Compound	Symmetry	System	Theory	Volume [Å³ per atom]	measured
NbBiSr2O6	No. 87	-	revTPSS	15.0	-
pyrite-type ruthenium disulphide	-	-	PBE+D3(BJ)	14.6	volume = 14.72 Å³/atom (diffraction)
demicheleite-(I) (bismuth sulfide iodide)	-	-3% uniaxial deformation along [100]	PET-OMAD-S+D3(BJ) (machine-learned potential)	26.8	unstrained BiSI (Pnma): volume = 29.62 Å³/atom (diffraction)
Cd2SSe	No. 156	-	Stillinger-Weber (force field)	26.2	-